Simulation summary

LDA predicts that Ti2MoB2 (space group #127) has an atomic volume of 11 Å³/atom.
GFN1-xTB (tight binding) gives body-centered cubic W (ε_[111] = +1%, uniaxial) an atomic volume of 17 Å³/atom. In the lab, unstrained W (Im-3m) shows a volume of 15.85 Å³/atom (diffraction).
r2SCAN gives KInS (space group #63) (remark: without LO-TO splitting) a highest optical phonon frequency at Γ of 270 cm^-1.
r2SCAN gives BaIrF6 (space group #166) (biaxially strained by +0.75% in the (11-20) plane) (remark: doubtful: the cells may be in different spin or electronic states, so their differences needn't come from the stated change) an ε_zz (z normal to the (11-20) plane) of -0.979 %.